Calculations on tetragonal SnPbTe<sub>2</sub> in P4/mmm with DFT (r2SCAN) yield a V/N of 34 Å³ per atom.
With DFT (PBEsol), we obtain for trigonal SrNa<sub>2</sub>O<sub>2</sub> in P-3m1 a V/N of 15 Å³ per atom.
With DFT (r2SCAN), we obtain for AgSbS2 in P4mm a V/N of 22 Å³ per atom. As measured, AgSbS2 (C2/c) has a volume of 23.17 Å³/atom (diffraction).
With vdW-DF2, we obtain for tetragonal Zn<sub>2</sub>Ru<sub>4</sub>HfGe in P4/mmm a V/N of 16 Å³ per atom.